{"compound": "rock salt aluminium nitride", "system": "-1.5% (110) biaxial strain", "experiment": "AlN (F-43m): highest zone-centre phonon 646 cm⁻¹ (film, infrared spectroscopic ellipsometry)", "method": "PBE", "remark": "without LO-TO splitting", "maximum zone-center phonon frequency (no LO-TO splitting) [cm⁻¹]": 502}
{"compound": "PbCdSeTe", "space_group": "R3m, no. 160", "method": "PET-OMat-S (machine-learned potential)", "remark": "without LO-TO splitting", "maximum zone-center phonon frequency (no LO-TO splitting) [cm⁻¹]": 126}
{"compound": "CaY6Au", "space_group": "P-6m2, no. 187", "method": "PET-OMAD-S (machine-learned potential)", "remark": "without LO-TO splitting", "maximum zone-center phonon frequency (no LO-TO splitting) [cm⁻¹]": 205}
{"compound": "HfTi2V2N5", "space_group": "R-3m, no. 166", "method": "PET-OMat-S (machine-learned potential)", "remark": "without LO-TO splitting", "maximum zone-center phonon frequency (no LO-TO splitting) [cm⁻¹]": 586}
{"compound": "h-TiAl2", "system": "under uniaxial strain of +2% in the [010] direction", "method": "PBE", "remark": "without LO-TO splitting", "maximum zone-center phonon frequency (no LO-TO splitting) [cm⁻¹]": 346}
{"compound": "ordered PbS0.5Se0.5", "space_group": "R-3m, no. 166", "system": "shear strain of +1.5% between the [1-100] and [0001] directions", "method": "MACE-MPA-0 (machine-learned potential)", "remark": "without LO-TO splitting", "maximum zone-center phonon frequency (no LO-TO splitting) [cm⁻¹]": 180}
{"compound": "rock salt hafnium(IV) carbide", "space_group": "Fm-3m, no. 225", "method": "r2SCAN", "remark": "without LO-TO splitting", "maximum zone-center phonon frequency (no LO-TO splitting) [cm⁻¹]": 420}
{"compound": "Fe2CoPt", "space_group": "Immm, no. 71", "method": "PET-OMat-S (machine-learned potential)", "remark": "without LO-TO splitting", "maximum zone-center phonon frequency (no LO-TO splitting) [cm⁻¹]": 257}
{"compound": "SrAl2ZrO6", "space_group": "P4/mmm, no. 123", "method": "rigid-ion Morse (force field)", "remark": "without LO-TO splitting", "maximum zone-center phonon frequency (no LO-TO splitting) [cm⁻¹]": 885}
{"compound": "In2GaAs3", "space_group": "I-4m2, no. 119", "method": "PBEsol+D3", "remark": "without LO-TO splitting", "maximum zone-center phonon frequency (no LO-TO splitting) [cm⁻¹]": 246}
{"compound": "Li4CaSe2I2", "space_group": "P4/mmm, no. 123", "method": "PBEsol", "remark": "without LO-TO splitting", "maximum zone-center phonon frequency (no LO-TO splitting) [cm⁻¹]": 438}
{"compound": "Cs2AuCuO2", "space_group": "C2/m, no. 12", "method": "PBEsol", "remark": "without LO-TO splitting", "maximum zone-center phonon frequency (no LO-TO splitting) [cm⁻¹]": 605}
{"compound": "4H-germanium carbide", "system": "-2% (0001) biaxial strain", "method": "PBEsol", "remark": "without LO-TO splitting", "maximum zone-center phonon frequency (no LO-TO splitting) [cm⁻¹]": 789}
{"compound": "YNbO4", "space_group": "I-4m2", "experiment": "YNbO4 (M fergusonite (monoclinic), C2/c): highest zone-centre phonon 815 cm⁻¹ (powder, Raman-active modes only, Raman spectroscopy)", "method": "SevenNet-l3i5 (machine-learned potential)", "remark": "without LO-TO splitting", "maximum zone-center phonon frequency (no LO-TO splitting) [cm⁻¹]": 662}
{"compound": "boron nitride", "space_group": "F-43m, no. 216", "system": "-1% (001) biaxial strain", "experiment": "unstrained BN (zinc blende, F-43m): highest zone-centre phonon 1055 cm⁻¹ (UV Raman)", "method": "GFN1-xTB (tight binding)", "remark": "without LO-TO splitting", "maximum zone-center phonon frequency (no LO-TO splitting) [cm⁻¹]": 1026}
{"compound": "CuAu-type NiPt", "method": "r2SCAN", "remark": "without LO-TO splitting", "maximum zone-center phonon frequency (no LO-TO splitting) [cm⁻¹]": 236}